Simulation summary

α-strontium by RPBE → calculated band gap 0.00 eV [experiment: band gap = 0 eV (a metal, no gap)]
Ni3Al4 (C2/m), (001) surface, 13.7 Å film by DFT (LDA) → calculated band gap 0.00 eV
ordered Cd<sub>0.2</sub>Hg<sub>0.2</sub>Zn<sub>0.6</sub>S (R3m, #160), (11-20) surface, 3.9 Å film by DFT (PBEsol) → calculated band gap 2.14 eV
Ge<sub>2</sub>Sb<sub>2</sub>Se<sub>5</sub> (Cm, #8), (010) surface, 11.2 Å film by DFT (r2SCAN) → calculated band gap 0.61 eV
ZnGa<sub>2</sub>S<sub>4</sub> (zinc thiogallate) (I-42m, #121) by GLLB-SC → calculated band gap 3.47 eV
ordered Sn<sub>0.25</sub>Si<sub>0.25</sub>Ge<sub>0.5</sub> (I-42d, #122), (110) surface, 4.2 Å film, hydrogen-capped by GLLB-SC → calculated band gap 2.89 eV
HfO2 (P42/nmc), (100) surface, 5.3 Å film by DFT (PBE) → calculated band gap 2.58 eV [experiment: bulk HfO2 (P21/c): band gap = 5.9 eV]
Cs<sub>2</sub>SiF<sub>6</sub> (cesium fluorosilicate) (Fm-3m, #225), (110) surface, 12.5 Å film by HSE06@PBE → calculated band gap 8.47 eV
Li<sub>2</sub>PdIn (F-43m, #216), (110) surface, 8.9 Å film by LDA (VWN) → calculated band gap 0.00 eV
SnGeSeTe (Pm) by HSEsol → calculated band gap 0.81 eV
Na<sub>2</sub>Li<sub>4</sub>MnCl<sub>8</sub> (I4/mmm, #139) by DFT (PBE) → calculated band gap 2.39 eV
CaBiS<sub>2</sub>F (P4/nmm, #129) by HSE06@PBE (remark: doubtful: the k-points may have missed a band edge, or a crossing of bands) → calculated band gap 1.16 eV
ordered Cd<sub>0.5</sub>Zn<sub>0.5</sub>O (R3m, #160), (11-20) surface, 6.9 Å film by PW91 → calculated band gap 0.92 eV
NaBiSe<sub>2</sub> (Fd-3m, #227) by HSE06@PBE → calculated band gap 1.95 eV
RbAlO<sub>2</sub> (rubidium aluminate) (Fd-3m, #227) by DFT (PBE) → calculated band gap 3.49 eV
FeNiTlS<sub>2</sub> (I-4m2, #119) by DFT (PBE) (remark: not the ground state) → calculated band gap 0.00 eV